Q: What does DFT (r2SCAN) give for TaNi2Ru (P42/mmc)?
A: The volume is 12.9 Å³ per atom.

Q: What does DFT (r2SCAN) give for NaMn₄CoBi₄ (No. 12)?
A: The volume is 22.7 Å³ per atom.

Task: estimate the optB86b-vdW result for ZrSe2 (P63mc).
Answer: volume 25.6 Å³ per atom

Task: estimate the DFT (r2SCAN) result for Hf₉C₂N₈ (No. 2).
Answer: volume 12.3 Å³ per atom

Q: What does DFT (r2SCAN) give for NaLi₄Mg₄Zn₅BeAl₅Te₂₀ (No. 82)?
A: The volume is 30.3 Å³ per atom.

Task: estimate the DFT (r2SCAN) result for Mo₂CdB₂ (No. 119).
Answer: volume 12.4 Å³ per atom

Q: What does r2SCAN+rVV10 give for Rh₄AgIn₅ (No. 83)?
A: The volume is 16.9 Å³ per atom.

Q: What does DFT (r2SCAN) give for Hf₃PbB (No. 221)?
A: The volume is 19.5 Å³ per atom.

Q: What does DFT (r2SCAN) give for Sc₄SiTe₄ (No. 87)?
A: The volume is 27.4 Å³ per atom.

Task: estimate the optB88-vdW result for LiAgVO₃(OH) (No. 4).
Answer: volume 12.6 Å³ per atom

Experimentally, YbMo6S8 (R-3) has a volume of 18.36 Å³/atom (diffraction).
Task: estimate the DFT (r2SCAN) result for Chevrel-phase YbMo₆S₈.
Answer: volume 18.4 Å³ per atom

Q: What does DFT (r2SCAN) give for HfTiNb₂C₄ (No. 65)?
A: The volume is 11.3 Å³ per atom.

Task: estimate the DFT (r2SCAN) result for Cu29Se16 (Pm).
Answer: volume 17.1 Å³ per atom

Q: What does revTPSS give for Na₂Ta₇Nb₂C₉ (No. 139)?
A: The volume is 12.9 Å³ per atom.

Task: estimate the r2SCANh result for Y₄Bi₄AuInSn₆O₂₈ (No. 1).
Answer: volume 13.2 Å³ per atom

Q: What does DFT (r2SCAN) give for Y₃Pd₇Si₉ (No. 5)?
A: The volume is 17.7 Å³ per atom.

Task: estimate the r2SCAN+rVV10 result for In₃PS₃ (No. 31).
Answer: volume 26.2 Å³ per atom

Q: What does DFT (r2SCAN) give for LuIr₄B₄ (No. 13)?
A: The volume is 12.6 Å³ per atom.

Task: estimate the r2SCAN+U result for Zn₂Ni₃O₈ (No. 12).
Answer: volume 9.7 Å³ per atom

Task: estimate the DFT (r2SCAN) result for Ca₁₆Ir (No. 229).
Answer: volume 41.1 Å³ per atom

Task: estimate the DFT (r2SCAN) result for BiCuS (P1).
Answer: volume 23.9 Å³ per atom

Task: estimate the r2SCAN+rVV10 result for Ga₇Te₈Cl₅ (No. 1).
Answer: volume 33.6 Å³ per atom

Q: What does B3LYP give for Rh₁₆(BSO₂)(BO₃)₁₅ (No. 1)?
A: The volume is 9.4 Å³ per atom.

Q: What does DFT (PBEsol) give for ThPt₃ (No. 194)?
A: The volume is 18.3 Å³ per atom.

In the lab, Sb2O3 (Pccn) shows a volume of 16.56 Å³/atom (diffraction).
Q: What does r2SCANh give for orthorhombic Sb₂O₃ (No. 56)?
A: The volume is 17.1 Å³ per atom.

Q: What does r2SCAN+rVV10 give for NdCoSi (No. 109)?
A: The volume is 19.4 Å³ per atom.

Task: estimate the r2SCAN+D4 result for RaSiN2 (Cmce).
Answer: volume 16.0 Å³ per atom

Q: What does DFT (r2SCAN) give for GdMg₃N₃ (No. 194)?
A: The volume is 13.4 Å³ per atom.

Q: What does r2SCAN+rVV10 give for Cs₂Hf₄Ta₂N₉ (No. 12)?
A: The volume is 15.4 Å³ per atom.

Q: What does r2SCAN+U give for ZnNi₄O₅ (No. 12)?
A: The volume is 9.3 Å³ per atom.

Task: estimate the DFT (r2SCAN) result for Sc3AlO6 (R-3).
Answer: volume 11.0 Å³ per atom

Task: estimate the r2SCAN+D4 result for Cu₂HfI₆ (No. 12).
Answer: volume 35.4 Å³ per atom